RbUO3 (space group Pm-3m) by LDA+U -> cell volume per atom 16.2 Å³ per atom; vs observed: volume 16.15 Å³/atom (diffraction)
ordered Mo$_{0.75}$W$_{0.25}$Te$_{2}$ (space group No. 44), -0.75% biaxial strain in the (010) plane by r²SCANh -> calculated bandgap energy 1.32 eV
Al$_{4}$AuNiSr$_{2}$ (space group No. 38), -3% biaxial strain in the (001) plane by r2SCAN -> cell volume per atom 21.2 Å³ per atom
Co$_{3}$IrNi (space group No. 44), +1% biaxial strain in the (010) plane by SOGGA -> magnetic moment per atom 0.00 μ_B/atom
ordered Cs$_{0.75}$Na$_{0.25}$NbO$_{3}$ (space group No. 229) by DD-PBE0 -> calculated bandgap energy 2.40 eV
PdPtRhZr (space group No. 47) by LDA -> electronic density of states near the Fermi level (within about 0.2 eV) 0.721 states/eV per atom, average Fermi velocity 3.471 10⁵ m/s
elemental silver (space group No. 229), at 2.5 GPa by PBEsol -> electronic density of states near the Fermi level (within about 0.2 eV) 0.275 states/eV per atom, average Fermi velocity 13.85 10⁵ m/s
NpSbSe (space group No. 129) by PBEsol+SOC -> magnetic moment per atom 1.12 μ_B/atom
thiourea (thiocarbamide) (space group No. 62), +2.4% uniaxial strain along [001] by r2SCAN -> m$_{h}$* (harmonic average over directions) 1.550 m_0
CoIr$_{7}$Zn$_{4}$ (space group No. 5) by PBEsol -> ρ 17.04 g/cc, average nearest-neighbor distance ⟨d$_{NN}$⟩ 2.608 Å, cell length a 8.986 Å, cell length b 7.896 Å, cell parameter along the c axis 4.657 Å, conventional unit cell angle β 100.6 °
CsCl-type uranium monoantimonide by r2SCAN -> energy difference ΔE vs. the rock salt (B1) structure 105.8 meV per atom, ν$_{VRH}$ 0.337, longitudinal sound speed in the polycrystalline material 3.314 km s⁻¹, isotropic aggregate V$_{S}$ 1.645 km s⁻¹, elastic Debye temperature θ$_{D}$ 184.5 K
Ca$_{2}$Ga$_{3}$LaPdPt$_{2}$ (space group No. 38), at 6 GPa by PBEsol -> calculated bandgap energy 0.00 eV